Computed values

Compound & Space group & Case & Theory & Remark & Result & measured \\
\hline
CdHgW2O8 & P2 & - & DFT (PBE) & doubtful: it includes the strain energy of another functional's geometry & E_form -1.7 eV/atom & - \\
Ta5MoC6 & C2/m & under an applied pressure of 10 GPa & DFT (PBEsol) & - & N(E) within ~0.4 eV of EF 0.333 states/eV per atom & - \\
FePdPt2 & P4/mmm & on the lattice of FePdNi2 & LDA (VWN) & - & N(E) within ~0.2 eV of EF 1.184 states/eV per atom; spin polarisation in the vicinity of the Fermi level -38.17 %; maximum local spin moment 2.664 Bohr magnetons & - \\
beta-Si3N4 & - & uniaxial [0001] strain of +2.4%, laterally clamped & MACE-MPA-0 (machine-learned potential) & - & strain energy 9.000 meV per atom; uniaxial stress (+ tensile, − compressive) 11.04 GPa & - \\
AlMoCo4 & F-43m & - & PET-OMat-S (machine-learned potential) & - & lowest zone-center optical phonon frequency (negative if imaginary) -90.76 cm^-1 & - \\
Cd6Sn2Se7Te & Pm & - & PET-OMAD-S (machine-learned potential) & - & E_form -0.4 eV/atom & - \\
SnHgSeTe & R3m & - & DFT-LDA & - & single-crystal elastic constant C13 50.55 GPa; single-crystal elastic constant C33 77.95 GPa; single-crystal elastic constant C44 19.51 GPa; Hill-averaged Poisson ratio 0.363; vL (polycrystal) 3.188 km/s; aggregate shear-wave velocity VS 1.478 km/s & - \\
La2ScAlO6 & P4/mmm & - & DFT (PBEsol) & - & CBM effective mass 0.58 m0 & - \\
InSbSe2Te & - & sheet, on the lattice of BiSbSe2Te & PBE0@PBE & - & calculated band gap Eg 1.7 eV & - \\
WMoS2Se2 & - & nanosheet, in-plane εxx = εyy = +2.25% & Stillinger-Weber (force field) & - & lowest zone-center optical phonon frequency (negative if imaginary) 125.3 cm^-1 & - \\
cubic ScN & - & - & DFT (PBE) & - & N(E) within ~0.2 eV of EF 0.020 states/eV per atom & - \\
RuNbN2 & P3m1 & under an applied pressure of 6 GPa & DFT (PBEsol) & - & N(E) within ~0.2 eV of EF 0.374 states/eV per atom; average Fermi velocity 5.388 10⁵ m/s & - \\
ZnTe & - & - & DFT (PBEsol) & doubtful & static k value 11 & static permittivity 10.1 \\
TiMoTe4 & P21/m & (001) plane strained biaxially by +3% & DFT-LDA & - & N(E) within ~0.4 eV of EF 0.486 states/eV per atom; strain energy 18.98 meV per atom; average in-plane stress (tensile positive) 3.904 GPa & - \\
TaW & P4/mmm & - & DFT (PBEsol) & - & mass density 17.89 g/cm3; average nearest-neighbor distance 2.693 Å; cell length a 2.693 Å; unit-cell edge length c 4.668 Å; ⟨dNN⟩ (Ta site, 12-fold coordination) 2.906 Å & - \\
wolframite-type ScTaO4 & - & +1.6% biaxial strain parallel to (100), zero out-of-plane strain & PET-OMat-S (machine-learned potential) & - & strain energy 7.089 meV per atom; average in-plane stress (tensile positive) 5.747 GPa & - \\